[r2SCAN] orthorhombic ZrTi2HfSi4 (space group Pmmm): cell volume per atom = 16.1 Å^3/atom
[PBE] tetragonal ScSr2SbO6 (space group I4/m): cell volume per atom = 13.4 Å^3/atom
[PET-OMAD-S (machine-learned potential)] orthorhombic Al5TaTi2 (space group Pmm2): cell volume per atom = 15.7 Å^3/atom
[LDA] trigonal Al2InAs2P (space group P3m1): cell volume per atom = 23.1 Å^3/atom
[SevenNet-l3i5 (machine-learned potential)] zircon-type LuPO4 (space group I41/amd): cell volume per atom = 11.6 Å^3/atom; vs experiment: volume 11.44 Å³/atom (298 K, diffraction)
[SevenNet-0 (machine-learned potential)] tetragonal VHfN2 (space group P4/mmm): cell volume per atom = 10.5 Å^3/atom
[PBE+D3(BJ)] trigonal ordered ZnS0.5Se0.5 (space group P3m1), biaxially strained by +1% in the (0001) plane: cell volume per atom = 21.8 Å^3/atom
[r2SCAN] hexagonal InLa2 (space group P63/mmc), biaxially strained by +3% in the (0001) plane: cell volume per atom = 34.3 Å^3/atom
[PBEsol] BaCaNI (space group Pmm2), at 4 GPa: cell volume per atom = 29.1 Å^3/atom
[PBEsol] orthorhombic tin (space group Imma): cell volume per atom = 26.9 Å^3/atom; vs experiment: Sn (I41/amd): volume 27.06 Å³/atom (298 K, diffraction)
[PBEsol] trigonal LuZnKH6 (space group P3m1): cell volume per atom = 9.9 Å^3/atom
[PW91] rhombohedral NbTaLi2O6 (space group R-3), +2% uniaxial deformation along [1-100]: cell volume per atom = 11.0 Å^3/atom
[PET-OMAD-S+D3(BJ) (machine-learned potential)] 4H-silicon carbide, biaxially strained by -1.2% in the (0001) plane: cell volume per atom = 10.0 Å^3/atom; vs experiment: unstrained SiC (R3m): volume 10.35 Å³/atom (diffraction)
[r2SCAN+D3(BJ)] trigonal Ti2ZrHfSe8 (space group P3m1), biaxially strained by +2% in the (0001) plane: cell volume per atom = 24.3 Å^3/atom
[PBE] monoclinic Li4RbCsBr6 (space group C2/m): cell volume per atom = 29.4 Å^3/atom
[PET-OMat-S+D3(BJ) (machine-learned potential)] tetragonal Hf2SrBaO6 (space group P4/mmm), biaxially strained by +1.6% in the (110) plane: cell volume per atom = 14.5 Å^3/atom
[MACE-MPA-0 (machine-learned potential)] cubic GaSc3N (space group Pm-3m): cell volume per atom = 16.8 Å^3/atom
[PBE] TiSiC2 (space group Cm): cell volume per atom = 11.8 Å^3/atom
[PET-OMat-S (machine-learned potential)] Ru4GeSi3 (space group R3): cell volume per atom = 13.6 Å^3/atom
[r2SCAN] monoclinic PtTiP2Cl2 (space group P2/m): cell volume per atom = 19.9 Å^3/atom
[PBEsol] trigonal GaAlIn2As4 (space group P3m1): cell volume per atom = 25.5 Å^3/atom
[SevenNet-0 (machine-learned potential)] R8 germanium (remark: doubtful): cell volume per atom = 21.9 Å^3/atom; vs experiment: Ge (Fd-3m): volume 22.64 Å³/atom (298 K, diffraction)
[r2SCAN] trigonal Sn4In2CuAu (space group P-3m1): cell volume per atom = 25.0 Å^3/atom
[PBEsol] tetragonal ZrSnSr2O6 (space group P4/mmm), at 6 gigapascals: cell volume per atom = 13.2 Å^3/atom